Sc₂S (P6₃mc) / LDA / volume: 19.4 Å³ per atom
CdBe₅S₅Se (P3m1) / PBEsol / volume: 16.1 Å³ per atom
LuSbI6 (C2) / r2SCAN+D3(BJ) / volume: 41.9 Å³ per atom
ordered Cu₃In₀.₅Ga₀.₅ (P-6m2) / PET-MAD-S 1.6 (machine-learned potential) / volume: 13.0 Å³ per atom
CaHf₂Pt₂ (I4/mmm) / r2SCAN+SOC / volume: 22.5 Å³ per atom
InAlPAs (P3m1), -4.5% uniaxial strain along [1-100] / r²SCAN / volume: 23.7 Å³ per atom
rock-salt ZnS (Fm-3m) / r²SCAN / volume: 16.2 Å³ per atom [experimental value: ZnS (8-layer polytype, P63mc): volume 19.71 Å³/atom (diffraction)]
Hf₂PdTe₆ (R-3) / BEEF-vdW / volume: 31.6 Å³ per atom
MgGa (Pm-3m) / HSE06 / volume: 19.2 Å³ per atom [experimental value: MgGa (I41/a): volume 19.16 Å³/atom (diffraction)]
L10 FePt (P4/mmm) / MEAM (force field) / volume: 13.3 Å³ per atom [experimental value: volume 13.80 Å³/atom (diffraction)]
L12 TiPd₃ (Pm-3m), +3% uniaxial strain along [111] / r²SCAN / volume: 15.0 Å³ per atom [experimental value: unstrained TiPd3 (Pm-3m): volume 13.94 Å³/atom (diffraction)]
RbNaCa₂P₂ (P4mm) / PET-MAD-S 1.6 (machine-learned potential) / volume: 30.6 Å³ per atom
ordered Cs₀.₅Rb₀.₅Te (Pmc2₁) / PET-OMAD-S (machine-learned potential) / volume: 40.4 Å³ per atom
Ta₂ZrVN₄ (P4mm) / MACE-MPA-0 (machine-learned potential) (remark: not the ground state) / volume: 10.8 Å³ per atom
YSc3Zn4 (P4/mmm) / r²SCAN / volume: 19.5 Å³ per atom
LiIrO₂ (R-3m) / r²SCAN / volume: 9.8 Å³ per atom